DFT results

Compound	Symmetry	Case	Method	Remark	Result	experimental value
MgGa12	Im-3, cubic	-	PBEsol	-	ΔHf -0.01 eV atom⁻¹	-
Y2CS	P63/mmc, hexagonal	(11-20) surface plane, 9.2 Å thick	SevenNet-0 (machine-learned potential)	-	surface energy γ 1.38 J/m²	-
Ca3Mg3Pd5AuGa6	P31m, trigonal	middle pair	MACE-MPA-0 (machine-learned potential)	-	energy change ΔE on forming the pair from isolated defects 0.029 eV	-
MgHN	Ama2, orthorhombic	-	PBEsol	-	mean atomic volume 9.5 Å3/atom	MgHN (P6/m): volume 11.87 Å³/atom (300 K, diffraction)
BaZnCl4	Pbcn	(001) surface, 6.8 Å film	HSE06	-	calculated E_gap 6.22 eV	-
Rh3Cu7	C2/m, monoclinic	(110) surface plane, 3.5 Å thick	PBEsol	-	density of states within about 0.2 eV of the Fermi energy 1.354 states/eV per atom	-
Fr4RbBr5	Immm, orthorhombic	(100) surface plane, 10.2 Å thick	PBEsol	-	ionisation energy 5.34 eV	-
Nb2Cu3Si	P63/mmc, hexagonal	point defect Cr_Nb, 1 of 12 replaced	r²SCAN	-	substitution energy E_sub 0.51 eV	-
MgCd2HgS4	Pm, monoclinic	point defect Bi_Mg, 1 of 4 replaced	SevenNet-l3i5+D3(BJ) (machine-learned potential)	-	substitution energy E_sub 2.76 eV	-
Ti4NiAl7	Immm, orthorhombic	-	EAM (force field)	-	incompressibility 68 GPa	-
Pb7GaSn	P312, trigonal	-	PBEsol	doubtful	ΔE_mix vs. P-31m Pb7Sn2 and P-31m Pb7Ga2 -9.614 meV/atom	-
Al4CN2O	I-42m, tetragonal	-	DD-RSH-CAM	-	calculated largest eigenvalue gap in the neighborhood of the Fermi level 3.796 eV; calculated electronic gap between occupied and empty levels 3.796 eV	-